In experiments on Fe3Se4 (monoclinic Cr3S4 type, C2/m), the ordered moment is 2.89 μB (powder, for Fe, 4.2 K, neutron diffraction). When Fe3Se4 in I4_1, no. 80 is calculated with r²SCAN, the maximum local spin magnetic moment μ_spin within a sphere is 3.23 μB, the mean spin-splitting energy over the uppermost 1 eV of the occupied bands is 0.060 eV and the average spin splitting in the lowest 1 eV of unoccupied states is 0.030 eV.
When ZrCrGe in Pnma is calculated with r²SCAN, the maximum local spin magnetic moment μ_spin within a sphere is 2.97 μB and the relative energy of the lowest-lying non-altermagnetic spin structure (lowest altermagnet taken as zero) is -191 meV per magnetic atom.
We ran r²SCAN on Ca2Co2Ga in Immm, no. 71 and found that its maximum local spin magnetic moment μ_spin within a sphere is 1.57 μB.
When MnAsS in Pmn2_1, no. 31 is calculated with r²SCAN, the maximum local spin magnetic moment μ_spin within a sphere is 3.79 μB and the relative energy of the lowest-lying non-altermagnetic spin structure (lowest altermagnet taken as zero) is -158 meV per magnetic atom.